DFT results

| Crystal | Space group | System | Functional | Remark | Atomic volume [A^3/atom] | measured |
|---|---|---|---|---|---|---|
| monoclinic In8AsP3Sb4 | C2 | - | PBEsol | - | 30.0 | - |
| 2H-WSSe | P63mc | - | rev-vdW-DF2 | - | 18.9 | - |
| tetragonal ZnY2Pd3 | P4/mmm | ε_biax = -2% in the (001) plane | PET-OMat-S (machine-learned potential) | - | 19.0 | - |
| monoclinic Sn2SSe3 | C2/m | ordered C2/m structure with 46% unlike-atom pairs | rVV10 | - | 32.0 | - |
| B-Ta2O5 | C2/c | ε_biax = -2% in the (100) plane | r²SCAN | - | 11.7 | unstrained Ta2O5 (Pmmm): volume 12.73 Å³/atom (diffraction) |
| tetragonal Ca5Ag4Al | P4/mmm | - | r2SCAN+SOC | - | 25.1 | - |
| orthorhombic IrPtRh4Ni2Al8 | Imm2 | -1.5% uniaxial strain parallel to [001] | PBEsol | - | 13.1 | - |
| BiO2 | C2/c | -3% biaxial strain in the (100) plane | HSE06 | - | 13.7 | unstrained BiO2 (C2/c): volume 13.98 Å³/atom (diffraction) |
| trigonal Rb2Cd2PAs | P3m1 | - | PBEsol | - | 33.4 | - |
| orthorhombic La4Au3Ga | Pmm2 | - | r2SCAN+SOC | - | 27.7 | - |
| trigonal Ca2PdAu3Cd2 | P3m1 | - | PBEsol | - | 21.0 | - |
| hexagonal WC | P-6m2 | - | MACE-MPA-0 (machine-learned potential) | - | 10.2 | volume 10.38 Å³/atom (300 K, diffraction) |
| trigonal In3Al2BP6 | P3m1 | P = 3 GPa | MACE-MPA-0 (machine-learned potential) | - | 21.4 | - |
| MgZn7S4Se4 | P3m1 | - | PBEsol | - | 21.1 | - |
| monoclinic PbZrO3 | P21/m | +1.2% uniaxial strain parallel to [010] | r²SCAN | - | 14.1 | unstrained PbZrO3 (Pbam): volume 14.25 Å³/atom (300 K, diffraction) |
| rhombohedral Mn3Cr5Fe3Si5 | R3m | ε_biax = -3% in the (0001) plane | PBEsol | doubtful | 10.6 | - |